AgGaS₂ [P3m1] | vdW-DF3-opt1 | average volume per atom 18.6 A^3/atom; vs measured: AgGaS2 (I-42d): volume 21.15 Å³/atom (diffraction)
Al₂NbPt [P4/mmm], ε_[001] = +0.75%, uniaxial | WC | average volume per atom 15.4 A^3/atom
Cd₄MgSe₂Te₃ [I-4m2] | HISS | average volume per atom 31.6 A^3/atom
MnNi [R-3m] | r2SCAN | average volume per atom 12.2 A^3/atom; vs measured: MnNi (P4/mmm): volume 11.89 Å³/atom (diffraction)
GaMgYZn₂ [I-4m2] | r2SCAN | average volume per atom 19.1 A^3/atom
BiGa2Al3As6 [P3m1] | GFN1-xTB (tight binding) | average volume per atom 24.1 A^3/atom
rhombohedral BaO₃Ti, under 10 GPa | r2SCAN | average volume per atom 12.2 A^3/atom; vs measured: BaO3Ti (R3m) at ambient pressure: volume 12.84 Å³/atom (diffraction)
GaAl4As3Bi2 [R3m] | PBEsol | average volume per atom 26.2 A^3/atom
COZr₄ [P2/m] | MACE-MPA-0 (machine-learned potential) | average volume per atom 16.5 A^3/atom
Ba2Er2O5 [C2/m] | HSE06 | average volume per atom 17.1 A^3/atom
BeCuSb [R-3m] | PBEsol | average volume per atom 16.1 A^3/atom
BeN₄Pb₂Zn [I-4] | r2SCAN | average volume per atom 13.2 A^3/atom
KO₂Sc [P6₃/mmc] | r²SCAN+D3(BJ)-ATM | average volume per atom 13.5 A^3/atom
Ba2HfO4 [Pbam] | HSE12 | average volume per atom 16.7 A^3/atom
K₄P₂PdS₈ [P-1] | r2SCAN | average volume per atom 26.4 A^3/atom
NiY₂Zn [Fm-3m] | BLYP | average volume per atom 21.9 A^3/atom
BaBiK [F-43m] | r²SCAN+D4 | average volume per atom 48.5 A^3/atom
Ga3AlN2Sb2 [P3m1] | SevenNet-0 (machine-learned potential) | average volume per atom 18.5 A^3/atom
Al₂As₃Ga₄Sb₃ [P-4m2] | PET-OMat-S (machine-learned potential) | average volume per atom 26.8 A^3/atom
CuSb₂ [Pnnm] | MS-B86bl | average volume per atom 22.7 A^3/atom
CaZrGeO5 [C2/c], -1.6% biaxial strain in the (001) plane | PBEsol | average volume per atom 13.0 A^3/atom
AlLuO₈Ta₂ [Cmmm] | r2SCAN | average volume per atom 11.5 A^3/atom
GeO₄Sn [Cmmm] | AM05 | average volume per atom 11.1 A^3/atom
ceria (CeO₂) | PET-OMat-S+D3(BJ) (machine-learned potential) | average volume per atom 13.4 A^3/atom; vs measured: volume 13.20 Å³/atom (diffraction)